Simulation summary

Compound; Symmetry; Functional; Result; measured
La3Sb2S; #70; Meep, on r2SCAN+rVV10; "extinction ratio of the wire grid at 248 nm 30.5 dB; 248 nm transmittance as a wire-grid polarizer 44 %"; -
GdTiO3; #62; r2SCAN meta-GGA; "calculated direct band gap 0.19 eV; calculated Eg (with SOC) 0.07 eV"; -
3R-MoSe2; #160; r2SCAN+rVV10; "lattice thermal conductivity along the a axis at 300 K from the Boltzmann transport equation with r2SCAN 49.62 W/m·K; r2SCAN lattice thermal conductivity κL in the b direction at 300 K from the phonon Boltzmann equation 49.62 W/m·K; lattice thermal conductivity κL in the c direction at 300 K from the phonon BTE with the r2SCAN functional 2.51 W/m·K; phonon MFP at 50% of cumulative κL at 300 K from the Boltzmann transport equation with r2SCAN 122.7 nm; mean κ_lat at 300 K with no phonon–isotope scattering (r2SCAN phonon BTE) 37.14 W/m·K; Γ_4ph/Γ_total of heat-carrying phonons at 300 K (r2SCAN, BTE) 2.1 %"; MoSe2 (P63/mmc): thermal conductivity = 30 W/(m K) (in the basal plane, 295 K, frequency-domain magneto-optical Kerr effect), thermal conductivity = 2.5 W/(m K) (along c, 295 K, time-domain thermoreflectance)
Pd7Sb; #225; r2SCAN meta-GGA; "shear modulus μ 33 GPa; elastic modulus (E) 94 GPa"; -
Sc4Ag3Ga; #123; r2SCAN meta-GGA; atomic volume 20 Å³/atom; -
CdBe4Te5; #82; HSEsol; magnetization M 0.0 Bohr magnetons per atom; -
Ag2MgSnS4; #111; r2SCAN+rVV10; static dielectric constant 8; -
ordered Ba0.8Sr0.2O; #87; HSE06 hybrid DFT; calculated direct band gap 3.49 eV; -